Crystal & Symmetry & System & Theory & Remark & Result & experimental value \\
\hline
TaNi₂Ag & P4/mmm, No. 123 & with the lattice vectors of VNi₂Ag & MACE-MPA-0 (machine-learned potential) & without LO-TO splitting & top zone-centre optical mode 231 cm^-1 & - \\
cadmium(II) selenide (CdSe) & P3₁21, No. 152 & - & HSE06 hybrid DFT & doubtful & volume per atom 25.7 Å³/atom & CdSe (P63mc): volume 28.05 Å³/atom (diffraction) \\
ordered PbS₀.₇₅Se₀.₂₅ & Pmmm, No. 47 & - & WC & doubtful: the gap is so narrow that the bands may be inverted & hole effective mass mh* harmonically averaged over directions 0.113 mₑ & - \\
TaNb₂Ge₆ & C222, No. 21 & - & vdW-DF3-opt1 & - & formation energy -0.34 eV per atom & - \\
TiSn & P6/mmm, No. 191 & - & WC & - & density of electronic states g(E) within roughly 0.2 eV on either side of the Fermi level 1.119 states/eV per atom; spin polarization near EF -11.97 %; highest spin magnetic moment among all atomic sites 0.109 Bohr magnetons & - \\
Pd₃Pt₅In₄ & P1̄, No. 2 & - & r2SCAN+SOC & doubtful: it includes the strain energy of another functional's geometry & formation energy -0.50 eV per atom & - \\
Ta₃Co & P4/mmm, No. 123 & - & EAM (force field) & - & bulk modulus K 161 GPa & - \\
In₂Ga₃P₄Sb & R3m, No. 160 & biaxial ε∥ = -0.8%, (0001) plane & HSE06 hybrid DFT & - & theoretical min. direct gap 0.370 eV; strain energy per atom 1.522 meV atom⁻¹; average in-plane stress (σxx + σyy)/2 (tensile > 0) -1.270 GPa & - \\
nickel diantimonide (NiSb₂) & Pnnm, No. 58 & - & r2SCAN meta-GGA & - & Debye temperature from elastic constants 299.8 K & - \\
ordered In₀.₅Al₀.₅Bi & Pmmn, No. 59 & - & DFT (PBEsol) & - & volume per atom 27.1 Å³/atom & - \\
MgPdAgIn & F4̄3m, No. 216 & - & MACE-MPA-0 (machine-learned potential) & - & volume per atom 18.0 Å³/atom & - \\
Ti₄Ru₃Ag & Pmmm, No. 47 & with the lattice vectors of Ti₄Ru₃Cu & r2SCAN meta-GGA & - & density of electronic states g(E) within roughly 0.2 eV on either side of the Fermi level 0.644 states/eV per atom & - \\
SrTiSb & I4/mmm, No. 139 & (110) biaxial strain, ε∥ = +1%, ε⊥ = 0 & r2SCAN+SOC & - & density of electronic states g(E) within roughly 0.2 eV on either side of the Fermi level 0.951 states/eV per atom; strain energy per atom 1.912 meV atom⁻¹; average in-plane stress (σxx + σyy)/2 (tensile > 0) 1.063 GPa & - \\
barium tin oxide (BaSnO₃) & Cmcm, No. 63 & - & GW (G₀W₀@PBEsol) & - & theoretical min. direct gap 3.459 eV & BaSnO3 (cubic perovskite, Pm-3m): smallest direct gap 3.57 eV (single crystal, 300 K, STEM-EELS) \\
AgZnSH & R3̄m, No. 166 & - & HSE06 hybrid DFT & - & formation energy -0.17 eV per atom & - \\
ordered Mg₀.₅Zn₀.₅Sc & P4mm, No. 99 & - & DFT (PBEsol) & - & Debye temperature from elastic constants 384.5 K & - \\
TlCdRhCl₆ & P312, No. 149 & (101̄0) biaxial strain, ε∥ = +1%, ε⊥ = 0 & GW (G₀W₀@PBEsol) & - & theoretical electronic band gap 3.24 eV & - \\
ZrAuBr₆ & P1̄, No. 2 & - & r2SCAN+D3(BJ) & - & formation energy -1.18 eV per atom & - \\
HfSnS2 & R-3m & - & PET-OMat-S (machine-learned potential) & - & elastic stiffness coefficient c44 29.94 GPa; Voigt-Reuss-Hill Poisson ratio ν_VRH 0.214 & - \\
Pb3HgSe3Te & R3m & - & HSEsol & - & conduction-band effective mass 0.18 mₑ & - \\
Nb₃Pd & Cmmm, No. 65 & - & AM05 & doubtful: it includes the strain energy of another functional's geometry & ΔE relative to Pm3̄n -8.30 meV atom⁻¹ & - \\
CaMn₂P₂ & P3̄m1, No. 164 & uniaxial strain ε = +0.75% along [0001] & r2SCAN meta-GGA & - & density of electronic states g(E) within roughly 0.2 eV on either side of the Fermi level 0.638 states/eV per atom; spin polarization near EF -13.95 %; highest spin magnetic moment among all atomic sites 2.994 Bohr magnetons; strain energy per atom 0.326 meV atom⁻¹; σ_uniaxial (tensile > 0) 0.793 GPa & CaMn2P2 (P-3m1): ordered moment 4.2 μB (for Mn, give or take 0.5, at a low temperature, by neutron diffraction, on a single crystal) \\
CuPS₃ & P4₂/mnm, No. 136 & uniaxial strain ε = +1.2% along [001] & HSE06 hybrid DFT & - & theoretical electronic band gap 2.25 eV & unstrained CuPS3 (P42/mnm): band gap 2.2 eV (298 K, UV-vis diffuse reflectance) \\
LiInS2 & P-3m1 & - & TASK & - & theoretical min. direct gap 3.523 eV & LiInS2 (orthorhombic, Pna21): band gap 3.57 eV (direct) \\
AGS (AgGaS₂) & R3m, No. 160 & - & PET-MAD-S 1.6 (machine-learned potential) & - & ΔE relative to P3m1 20.58 meV atom⁻¹ & - \\
InAl4Sb5 & I-4 & - & PBEsol+D3 & - & volume per atom 29.6 Å³/atom & - \\
LuNbS₄ & C2/c, No. 15 & - & DFT (PBEsol) & - & volume per atom 20.2 Å³/atom & - \\
Ba₂LaNbO₆ & C2/m, No. 12 & - & rev-vdW-DF2 & - & formation energy -3.29 eV per atom & - \\
MgB₂GeN₄ & I4̄2m, No. 121 & uniaxial strain ε = +1.2% along [100] & rev-vdW-DF2 & - & strain energy per atom 0.836 meV atom⁻¹; σ_uniaxial (tensile > 0) 2.863 GPa & - \\
Mg3Zn4S5Se2 & R3m & +3.6% shear strain between [0001] and [11-20] & HSE06 hybrid DFT & - & theoretical min. direct gap 2.936 eV; strain energy per atom 1.745 meV atom⁻¹; shearing stress 0.703 GPa & - \\
Ag₂SbAlTe₄ & I4̄, No. 82 & - & DFT (PBEsol) & doubtful: the cell is unstable against strain in DFT & elastic stiffness coefficient c11 52.05 GPa; elastic stiffness coefficient c12 40.11 GPa; elastic stiffness coefficient c13 40.39 GPa; elastic stiffness coefficient c33 53.60 GPa; elastic stiffness coefficient c44 -13.54 GPa & - \\
Ba2AlSi3 & Imm2 & - & HSE06 hybrid DFT & - & theoretical electronic band gap 0.00 eV & - \\